Simulation summary

According to DFT-r2SCAN, CaPd5 [P6/mmm] (under biaxial strain of +1.6% in the (0001) plane) has a volume of 18.3 Å³/atom. Experimentally, unstrained CaPd5 (P6/mmm) has a volume of 16.15 Å³/atom (diffraction).
At the PET-MAD-S 1.6 (machine-learned potential) level, FeB-type titanium monosilicide (under biaxial strain of +0.8% in the (010) plane) shows an energy relative to the unstrained cell of 1.451 meV/atom and a mean in-plane stress, positive in tension of 2.033 GPa.
At the DFT-r2SCAN level, Al2B3N3P2 [Cm] shows a mean electron effective mass of 0.45 m_e.
At the DFT-r2SCAN level, PbMgS2 [R3m] (remark: doubtful: it includes the strain energy of another functional's geometry) shows a formation energy of -1.02 eV/atom.
According to HSE06@PBE, SnSiO4 [F-43m] has a calculated band gap of 4.69 eV.
According to MACE-MPA-0 (machine-learned potential), sodium sulfide [P63/mmc] has a formation energy of -0.98 eV/atom. In experiments on Na2S (cubic, Fm-3m), the formation enthalpy is -372 kJ/mol (298 K).
At the r²SCAN+rVV10 level, FeIr3 [Pm-3m] (remark: not the ground state) shows a net magnetic moment of 0.90 μB/atom.
According to PBE+U, Co7ZnO8 [Cm] has a formation energy of -1.36 eV/atom.